Calculated properties

WOF$_4$ (space group P$\bar{1}$); B3LYP (remark: it relaxed far from the starting structure); atomic volume: 29.4 Å3/atom [experiment: WOF4 (C2/m): volume = 14.86 Å³/atom (diffraction)]
RbCaF$_3$ (space group Pm$\bar{3}$m); vdW-DF3-opt2; bulk modulus K: 54 GPa [experiment: bulk modulus = 50.33 GPa (cubic perovskite, 298 K, adiabatic, from single-crystal elastic constants, ultrasonic pulse)]
claudetite (As$_2$O$_3$) (space group P2$_1$/c), geometry optimized at the r²SCAN+rVV10 level; an optimally tuned hybrid with spin-orbit coupling; theoretical E$_g$^dir: 6.02 eV [experiment: band gap = 4.0 eV (monoclinic)]
Nd$_4$InSbS$_9$ (space group P4$_3$2$_1$2); DFT (PBE); lattice parameter along the a axis: 10.243 Å; cell parameter along the c axis: 28.095 Å [experiment: a = 10.072, c = 27.829 Å (293 K, diffraction)]